Calculated properties

InGaAl2P4 [Cm]
functional: PBEsol
m$_h$* (harmonic average over directions): 0.280 m0

Nb2MnFe [P4/mmm]
functional: MACE-MPA-0 (machine-learned potential)
Hill shear modulus: 70.19 GPa
polycrystalline Young's modulus (Hill): 189.3 GPa
single-crystal elastic constant C11: 326.8 GPa
single-crystal elastic constant C12: 158.7 GPa
single-crystal elastic constant C13: 150.8 GPa
single-crystal elastic constant C33: 302.5 GPa

VPtSi [F$\bar{4}$3m]
functional: PBEsol
average DOS within approximately ±0.2 eV of the Fermi level: 0.792 states/eV per atom
Fermi velocity averaged over the Fermi surface: 1.698 10⁵ m/s
spin polarisation near the Fermi level: 94.58 %
Hill shear modulus: 51.44 GPa
polycrystalline Young's modulus (Hill): 141.4 GPa
single-crystal elastic constant C11: 228.7 GPa

In3AlN4 [C2/m], +2% uniaxial strain along [001]
functional: PBEsol
atomic volume: 11.7 Å³ per atom

Sn$_4$SiC$_3$ [Pmm2], external pressure of 2 GPa
functional: LDA
average DOS within approximately ±0.2 eV of the Fermi level: 0.338 states/eV per atom

GaBP$_2$ [P$\bar{4}$m2], using the InBP$_2$ cell parameters
functional: r2SCAN
remark: without LO-TO splitting
highest phonon wavenumber at q = 0 (without LO–TO splitting): 595 cm-1

Ga$_3$PAs$_2$ [Imm2]
functional: PBE
E$_{form}$: -0.37 eV atom⁻¹

RuCoNiSi$_6$ [I4mm]
functional: PBEsol
atomic volume: 13.4 Å³ per atom

HfGe$_2$SiO$_8$ [Immm]
functional: PET-MAD-S 1.6 (machine-learned potential)
atomic volume: 9.8 Å³ per atom

Ni2AgCuAl2 [Amm2], +3.6% biaxial strain in the (001) plane
functional: PBE
average DOS within approximately ±0.2 eV of the Fermi level: 0.409 states/eV per atom

K2GeF6 [P-3m1], +1% uniaxial strain along [0001]
functional: r2SCAN
calculated E$_{gap}$: 7.04 eV

SnPbGeSi [Pmm2], (001) plane strained biaxially by -1.5%
functional: PBEsol
longest center-to-vertex distance in the Pb coordination polyhedron: 2.699 Å
ε$_{zz}$ (z normal to the (001) plane): 1.451 %

Sc6Lu2CN [Fm-3m]
functional: r2SCAN
atomic volume: 20.2 Å³ per atom

ordered NbAs$_{0.25}$P$_{0.75}$ [Pmm2], -1.5% uniaxial strain parallel to [010]
functional: PBEsol
atomic volume: 15.9 Å³ per atom

SnSe$_2$, ultrathin sheet, biaxially strained in plane by -1.2%
functional: revPBE
energy relative to the unstrained structure: 3.132 meV atom⁻¹
mean in-plane 2D stress (positive = tensile): -0.902 N/m

YSc$_2$InN$_4$ [I4/mmm], +2.25% uniaxial strain parallel to [100]
functional: optB88-vdW
energy relative to the unstrained structure: 4.947 meV atom⁻¹
tension-positive uniaxial stress: 5.294 GPa

hexagonal YAlO3 [P63/mmc], +4.5% biaxial strain in the (11-20) plane
functional: PBE
unit-cell parameter a: 3.563 Å
unit-cell parameter c: 11.98 Å
ρ: 4.316 g/cc
⟨d$_{NN}$⟩: 1.979 Å
distance from oxygen to the closest atom in its first coordination shell: 1.885 Å
longest center-to-vertex distance in the O coordination polyhedron: 2.134 Å
expt.: YAlO3 (orthorhombic, Pnma): density 5.35 g/cm³ (single crystal, undoped); unstrained YAlO3 ((1,0)-type, P63/mmc): a = 3.68, c = 10.52 Å

Ba$_2$YInSe$_5$ [Cmc2$_1$], (001) plane strained biaxially by +0.5%
functional: PBEsol
average electron effective mass: 0.20 m0

InB$_2$AsSb$_2$ [I$\bar{4}$m2]
functional: PET-MAD-S 1.6 (machine-learned potential)
remark: without LO-TO splitting
highest phonon wavenumber at q = 0 (without LO–TO splitting): 646 cm-1

TaWMo3P5 [P3m1]
functional: PET-MAD-S 1.6 (machine-learned potential)
E$_{form}$: -0.69 eV atom⁻¹

rock-salt ZnO [Fm$\bar{3}$m], (001) plane strained biaxially by -1.6%
functional: PET-OMat-S (machine-learned potential)
atomic volume: 10.1 Å³ per atom
expt.: unstrained ZnO (P63mc): volume 11.90 Å³/atom (293 K, diffraction)

coloradoite (HgTe)
functional: PBE
atomic volume: 37.2 Å³ per atom
expt.: volume 34.01 Å³/atom (diffraction)

TaVN$_2$ [P$\bar{6}$m2]
functional: PET-OMat-S (machine-learned potential)
atomic volume: 9.8 Å³ per atom

Y2F3Cl3 [P-6m2]
functional: r2SCAN+rVV10
remark: doubtful
m$_h$* (harmonic average over directions): 1.093 m0